{"formula": "MgSc2Se4 spinel", "measured": "band gap 2.3 eV (powder, optical absorption)", "xc": "DD-r²SCANH with spin-orbit coupling", "calculated bandgap energy [eV]": 2.26}
{"formula": "SrBiI", "sg": "P4/nmm", "xc": "r²SCAN, from the optical spectrum", "Drude plasma frequency [eV]": 5.06}
{"formula": "TiGe", "sg": "Cmcm", "xc": "r2SCAN", "net magnetization [μB per atom]": 0.00}
{"formula": "CaSnN2", "sg": "Pna21", "xc": "a learned potential, quasi-harmonic to first order, on a structure that the potential relaxed and DFT didn't", "coefficient of linear thermal expansion parallel to c at 300 K (machine learning force field) [ppm/°C]": 6.8}
{"formula": "Ba2HfSbO6", "sg": "R3m", "xc": "r2SCAN", "crystal density [g/cc]": 7.43, "formation energy ΔE_cp relative to the most competing phases [meV atom⁻¹]": 51, "cohesive energy [eV atom⁻¹]": 5.92}
{"formula": "KLiSeO3", "sg": "Cc", "xc": "LDA", "enthalpy of formation [eV atom⁻¹]": -1.70}
{"formula": "SrAg2GeS4", "sg": "I222", "xc": "r²SCAN+rVV10", "CBM effective mass [m₀]": 0.27}
{"formula": "CsLa3O2N2", "sg": "Cm", "xc": "GW (G₀W₀@r²SCAN)", "calculated bandgap energy [eV]": 1.95}
{"formula": "PbB2O3F2", "sg": "P31m", "case": "wavelength: 1064", "xc": "crystal optics for second-harmonic generation (r²SCAN+rVV10's bands, shifted to HSE06's gap)", "optical anisotropy Δn (1064 nm)": 0.011}
{"formula": "Hf2TiCS2", "sg": "R3m", "xc": "r2SCAN", "crystal density [g/cc]": 8.94, "cohesive energy [eV atom⁻¹]": 6.68, "N(E_F) [per eV per atom]": 0.083}
{"formula": "pyrite-type RhO2", "measured": "RhO2 (P42/mnm): formation enthalpy -244.9 kJ/mol (powder, 298.15 K, solid-state EMF cell)", "xc": "the learned potential PET-MAD, at its own relaxed structure and not DFT's", "V_0 (MLIP-relaxed structure) [Å3/atom]": 9.47, "formation energy from a machine learning potential at its own optimized geometries [eV atom⁻¹]": -0.895, "ML-potential decomposition energy (negative if stable, all structures relaxed with the same potential) [meV atom⁻¹]": 51}
{"formula": "BeICl", "sg": "I41/acd", "xc": "r²SCAN+rVV10", "volume [Å3/atom]": 26.9}
{"formula": "Pt2Si", "sg": "P-62m", "measured": "Pt2Si (I4/mmm): formation enthalpy -213 kJ/mol (298 K)", "xc": "r2SCAN", "enthalpy of formation [eV atom⁻¹]": -0.65}
{"formula": "NiPdTe", "sg": "Pnma", "xc": "r2SCAN", "volume [Å3/atom]": 16.6}
{"formula": "Zr2Au2In", "sg": "P4/mbm", "xc": "r²SCAN, from the optical spectrum", "Drude plasma frequency [eV]": 3.44}
{"formula": "NbGa3", "sg": "I4/mmm", "measured": "volume 15.69 Å³/atom (diffraction)", "xc": "PBEsol, at 300 K with vibrations", "finite-temperature volume V at 300 K (DFT-PBEsol, vibrations included) [Å3/atom]": 15.62}
{"formula": "BiNbO4", "sg": "I41/amd", "measured": "BiNbO4 (P-1): volume 13.55 Å³/atom (diffraction)", "xc": "r2SCAN", "volume [Å3/atom]": 15.7}
{"formula": "SrMg5SbAs3", "sg": "P3m1", "xc": "r²SCAN+rVV10, averaged at 300 K", "average hole effective mass [m₀]": 0.93}
{"formula": "CaIn3P3", "sg": "P3m1", "xc": "HSE06 with spin-orbit coupling where it matters, averaged at 300 K", "average hole effective mass (HSE06) [m₀]": 0.24}
{"formula": "KCu2VS4", "sg": "Ama2", "xc": "r²SCAN+rVV10 with independent particles and HSE06's gap, where absorption reaches 1 per μm", "remark": "by direct transitions alone, 0.10 eV above the indirect gap", "photon energy at which the absorption coefficient reaches 1 μm⁻¹ [eV]": 2.19}
{"formula": "Sc2CuGa", "sg": "Fm-3m", "xc": "PBEsol", "crystal density [g/cc]": 5.31, "N(E_F) [per eV per atom]": 0.68}
{"formula": "ilmenite-type NaNbO3", "sg": "R-3", "xc": "r2SCAN", "highest Γ-point phonon frequency without LO–TO splitting [cm-1]": 795, "frequency of the most intense Raman mode in the 120–400 cm⁻¹ range [cm-1]": 286, "differential Raman cross-section per unit volume of the most intense peak between 120 and 400 cm⁻¹ [10⁻⁹ per cm and steradian]": 92.8, "total Raman scattering efficiency in the 120–400 cm⁻¹ range (excluding LO modes) [10⁻⁹ per cm and steradian]": 283.9, "area of the dominant Raman band in the 120–400 cm⁻¹ window normalised to the whole-spectrum area [%]": 10}
{"formula": "Y3Au3Bi2Sb2", "sg": "I213", "xc": "r2SCAN", "volume [Å3/atom]": 25.1}
{"formula": "TlPaO4", "sg": "P4/nbm", "xc": "PBEsol", "static dielectric constant κ": 56.4}